Calculated properties

DFT-LDA run on tetragonal dichromium boride, -1% equibiaxial strain in (001) finished: average DOS within approximately ±0.2 eV of the Fermi level = 0.868 states/eV per atom
SevenNet-l3i5 (machine-learned potential) run on ordered Sn0.5Ge0.5O2 (I-4, No. 82) finished: average volume per atom = 19.9 Å3/atom
r2SCAN meta-GGA run on W2CrTaC3 (R3m, No. 160), external pressure of 3 GPa finished: relative change in volume ΔV/V0 = -0.917 %
HSE06+D3(BJ) run on tantalum(IV) selenide (TaSe2) (R-3m, No. 166), using the TaS2 cell parameters finished: average DOS within approximately ±0.2 eV of the Fermi level = 0.356 states/eV per atom
r2SCAN meta-GGA run on Co21Mn2B6 (Fm-3m, No. 225), +1.5% equibiaxial strain in (001), other strain components zero finished: magnetic moment = 1.30 Bohr magnetons per atom
DFT (PBEsol) run on KNbO3 (P4mm), +2% biaxial strain in the (110) plane finished: calculated bandgap energy = 1.51 eV
r2SCAN meta-GGA run on Ga4InP2As3 (Imm2, No. 44) finished: E_f = -0.44 eV per atom
N12 run on Al2CoRh2MnTi2 (P-4m2, No. 115) finished: E_f = -0.77 eV per atom
N12 run on Co12FeMn3 (Im-3m, No. 229), using the Mn3FeIr12 cell parameters finished: average DOS within approximately ±0.4 eV of the Fermi level = 1.612 states/eV per atom, spin polarization near EF = -59.85 %, largest on-site spin moment = 3.330 μB
WC run on Cs2CAs2 (I4/mmm, No. 139) finished: harmonic mean of the directional hole effective masses = 1.092 m_e
r2SCAN meta-GGA run on SiO2 (P21) (remark: doubtful) finished: harmonic mean of the directional hole effective masses = 2.623 m_e
DFT (PBEsol) run on Cu6Ir (C2/m, No. 12) finished: E_f = 0.07 eV per atom
HSE06+D3(BJ) run on C2H2N6O4 (P21/c, No. 14), external pressure of 2 GPa finished: calculated bandgap energy = 4.82 eV
DFT (PBEsol) run on PdK2F3Cl (Amm2, No. 38) finished: compression modulus = 21 GPa
DFT (PBEsol) run on Sn5Ba3 (Cmcm, No. 63) finished: average volume per atom = 33.7 Å3/atom [observed: volume 34.51 Å³/atom (diffraction)]
DFT (PBEsol) run on NbCu2 (P6/mmm) finished: compression modulus = 185 GPa
r2SCAN meta-GGA run on V2TiSrO8 (P-3m1, No. 164) finished: calculated bandgap energy = 2.65 eV
HSE12s run on NiTiY (Pnma, No. 62), using the ScTiNi cell parameters finished: calculated bandgap energy = 0.00 eV
MS1 run on GaVF3 (Pm-3m, No. 221) finished: largest on-site spin moment = 2.661 μB
DFT (PBEsol) run on Sr2Se3 (P-1) (remark: doubtful) finished: static k value = 22.1
HSE06 hybrid DFT run on Hg2MgF6 (P-31m, No. 162) finished: calculated minimum direct energy gap = 4.032 eV
DFT-LDA run on BiSrSeS (R3m, No. 160) finished: average DOS within approximately ±0.2 eV of the Fermi level = 0.531 states/eV per atom, average Fermi velocity = 4.252 10⁵ m/s
r2SCAN meta-GGA run on GaAlPd5Cd (I4mm, No. 107) finished: volumetric mass density = 10.18 g/cm^3, nearest-neighbor distance averaged over all atoms = 2.641 Å, lattice constant a = 4.119 Å, lattice parameter c = 14.25 Å, avg. NN distance at the Cd site (12 neighbors) = 2.889 Å
PBEsol+DMFT run on Ti3Cr2O8 (C2/m, No. 12), using the Cu2Ti3O8 cell parameters finished: highest long-lived on-site d-electron moment in the paramagnetic (PM) phase = 3.822 μB, max. d-shell μ_inst = 3.890 μB
PET-MAD-S 1.6 (machine-learned potential) run on beta-molybdenum monoboride (Cmcm, No. 63), -0.5% equibiaxial strain in (100) finished: E_strained − E_unstrained = 0.799 meV atom⁻¹, mean in-plane normal stress in the tension-positive convention = -2.414 GPa
DFT-LDA run on Pb5Mg2Se2Te5 (R3m, No. 160) (remark: doubtful: it includes the strain energy of another functional's geometry) finished: E_f = -0.36 eV per atom
MS1 run on PdCaSb (P63/mmc, No. 194), using the SrPdSb cell parameters finished: average DOS within approximately ±0.2 eV of the Fermi level = 0.787 states/eV per atom
HSE06 hybrid DFT run on magnesium carbodiimide (MgCN2) (R-3m, No. 166), -1.5% equibiaxial strain in (11-20), other strain components zero finished: calculated bandgap energy = 5.21 eV
rVV10 run on Pt3VSe4Te4 (P3m1, No. 156), magnetic moments reversed on every other (10-10) plane finished: magnetic moment = 0.00 Bohr magnetons per atom
rev-vdW-DF2 run on Pt3SnTe8 (P-3m1, No. 164), -1% equibiaxial strain in (0001) finished: average DOS within approximately ±0.4 eV of the Fermi level = 0.418 states/eV per atom, E_strained − E_unstrained = 2.134 meV atom⁻¹, mean in-plane normal stress in the tension-positive convention = -1.283 GPa
rMS-RPBEl run on UPt4B (P6/mmm) (remark: doubtful: the cells may be in different spin or electronic states, so their differences needn't come from the stated change) finished: magnetic moment = 0.34 Bohr magnetons per atom
WC run on In4C3 (R-3m, No. 166) finished: average DOS within approximately ±0.2 eV of the Fermi level = 0.054 states/eV per atom